Computed values

Compound  Space group  Theory  Result  observed
γ-lithium metaborate  -  DFT-PBEsol  computed maximum bandgap in the neighbourhood of the Fermi energy 7.134 eV; computed energy gap between occupied and unoccupied states 7.134 eV  LiBO2 (P21/c): optical gap 7.56 eV (vacuum-UV transmission cutoff)
monoclinic Pt1 Se8 Ta2 Zr1  C2, monoclinic  PBE+D3(BJ)  mean nearest-neighbour (NN) distance of platinum for a coordination number of 6 2.575 Å; mean nearest-neighbour (NN) distance of zirconium for a coordination number of 6 2.673 Å  -